With GGA-PBE, we obtain for orthorhombic Al₈Co₃Ir₅ (Amm2) (under biaxial strain of +2% in the (100) plane) an electronic density of states near the Fermi level (within about 0.4 eV) of 0.320 states/eV per atom. Calculations on trigonal PbSi₅C₅Sn (P3m1) with GGA-PBE (remark: doubtful) yield an electronic density of states near the Fermi level (within about 0.4 eV) of 0.152 states/eV per atom. Calculations on NbAl5 (P6322) with WC (remark: doubtful) yield an electronic density of states near the Fermi level (within about 0.4 eV) of 0.499 states/eV per atom. With DFT-LDA, we obtain for trigonal MoTaS₄ (P3̄m1) (biaxially strained by +1.6% in the (101̄0) plane, cell otherwise fixed) an electronic density of states near the Fermi level (within about 0.4 eV) of 0.320 states/eV per atom. Calculations on beta-Fe₂PO₅ (biaxially strained by +2% in the (001) plane, cell otherwise fixed) with GGA-PBEsol yield an electronic density of states near the Fermi level (within about 0.4 eV) of 0.314 states/eV per atom, a maximum atom-resolved spin moment of 3.730 Bohr magnetons, a total energy per atom referenced to zero strain of 10.89 meV per atom and a mean in-plane stress σ∥ (positive = tensile) of 7.960 GPa. When unstrained Fe2PO5 (Pnma) is measured, the ordered moment is 4.22 μB (for Fe, the larger of two iron sites, at 12.1 K). Calculations on cubic Ga₃O₄ (Fd3̄m) with GGA-PBE yield an electronic density of states near the Fermi level (within about 0.4 eV) of 0.203 states/eV per atom. With GGA-PBEsol, we obtain for monoclinic ordered Zr₀.₇₅Ti₀.₂₅PtSi (Pm) (under biaxial strain of +1% in the (001) plane) (remark: doubtful: the average over energy may be far from the value at the Fermi level itself, and can even change the other way) an electronic density of states near the Fermi level (within about 0.4 eV) of 0.349 states/eV per atom. With WC, we obtain for cubic Ni₃CoSi₈ (Pm3̄m) (remark: doubtful) an electronic density of states near the Fermi level (within about 0.4 eV) of 0.168 states/eV per atom. With GGA-PBEsol, we obtain for simple cubic elemental tin an electronic density of states near the Fermi level (within about 0.4 eV) of 0.547 states/eV per atom. With GGA-PBE, we obtain for tetragonal Al₉CuAgIr (P4mm) an electronic density of states near the Fermi level (within about 0.4 eV) of 0.344 states/eV per atom. Calculations on Ce2NbVO8 (I-4) with optB88-vdW (remark: doubtful) yield an electronic density of states near the Fermi level (within about 0.4 eV) of 0.764 states/eV per atom and a spin polarization ratio near the Fermi energy of 88.12 %. With GGA-PBE, we obtain for PbSiGe2 (P3m1) an electronic density of states near the Fermi level (within about 0.4 eV) of 0.170 states/eV per atom. Calculations on trigonal ordered Hf₀.₂₅Zr₀.₂₅Ti₀.₅Se₂ (P3m1) (under biaxial strain of -1% in the (0001) plane) with rev-vdW-DF2 yield an electronic density of states near the Fermi level (within about 0.4 eV) of 0.303 states/eV per atom, a total energy per atom referenced to zero strain of 1.969 meV per atom and a mean in-plane stress σ∥ (positive = tensile) of -1.289 GPa. With LDA (VWN), we obtain for rhombohedral ZrHfAl₄C₅ (R3m) (under biaxial strain of -3% in the (0001) plane) an electronic density of states near the Fermi level (within about 0.4 eV) of 0.166 states/eV per atom. Calculations on In6N5P (P3m1) (-0.8% biaxial strain in the (0001) plane) with LAK yield an electronic density of states near the Fermi level (within about 0.4 eV) of 0.051 states/eV per atom. With GGA-PBE, we obtain for trigonal V₃Nb₂ZrN₆ (P3m1) (uniaxial [0001] strain of +1%) an electronic density of states near the Fermi level (within about 0.4 eV) of 0.399 states/eV per atom, a total energy per atom referenced to zero strain of 1.580 meV per atom and a uniaxial stress σ (positive in tension) of 5.453 GPa.